Simulation summary

When ScPt5Bi2 in No. 139 is calculated with GGA-PBEsol, the formation energy is -0.6 eV per atom.

When CsEuF4 in No. 62 is calculated with r²SCAN, the formation energy is -3.6 eV per atom.

When KNbTe2 in No. 194 is calculated with r²SCANh, the formation energy is -0.8 eV per atom.

We ran r²SCAN+U on NiAl2O4 in P4122 and found that its formation energy is -2.8 eV per atom. In experiments on NiAl2O4 (Fd-3m), the formation enthalpy is -1921 kJ/mol (298 K, Kubaschewski's thermochemical tables).

We ran r²SCAN+U on Ni6O5(O2) in No. 164 and found that its formation energy is -1.1 eV per atom.

When Zr2O2SeS in P4/nmm is calculated with r²SCAN+rVV10, the formation energy is -2.7 eV per atom.

We ran r²SCAN on Zn2AlSiPSe4 in No. 21 and found that its formation energy is -0.7 eV per atom.

We ran r²SCAN+rVV10 on Y9In3N2 in No. 164 and found that its formation energy is -0.9 eV per atom.

When Au2TiAl in No. 225 is calculated with r²SCAN, the formation energy is -0.5 eV per atom.

We ran r²SCAN+D4 on BiGeSe2I in No. 186 and found that its formation energy is -0.3 eV per atom.

When CsTh6Al7Ge2Si9 in No. 187 is calculated with r²SCAN, the formation energy is -0.5 eV per atom.

When RuB2 in R-3m is calculated with r²SCAN, the formation energy is -0.2 eV per atom.